Calculations on Hf₂O (space group Pnnm) with r2SCAN meta-GGA yield a magnetization M of 0.00 μB per atom.
With r2SCAN meta-GGA, we obtain for LaNiSi (space group I4₁md) an enthalpy of formation of -0.73 eV per atom.
Calculations on BiScO3 (space group R3c) with r2SCAN+rVV10 yield a magnetization M of 0.00 μB per atom.
Calculations on Cs2LiGaF6 (space group P-3m1) with r2SCAN meta-GGA yield a mass density of 4.47 g/cm3, a ΔE vs. competing phases of -5 meV per atom and a crystal binding energy relative to isolated atoms of 4.19 eV per atom.
Measurements on Ba5Ta4O15 (P-3m1) find a band gap of 4.5 eV (powder, diffuse reflectance). Calculations on hexagonal perovskite Ba₅Ta₄O₁₅ with r2SCANh yield a theoretical Eg^dir of 4.47 eV, a theoretical electronic band gap Eg with SOC included of 4.35 eV, a mass density of 7.98 g/cm3 and a ΔE vs. competing phases of -41 meV per atom.
Calculations on YZnPO (space group R-3m) with r2SCAN meta-GGA yield a rigidity modulus of 62 GPa and a Young modulus of 156 GPa.
Calculations on the rocksalt MnSe(100) surface with r2SCAN meta-GGA yield a VBM depth below vacuum of 4.87 eV.
With r2SCAN meta-GGA, we obtain for the Y₄Al₂O(001) surface (space group I4/mmm) a γ_surf of 0.78 J/m^2.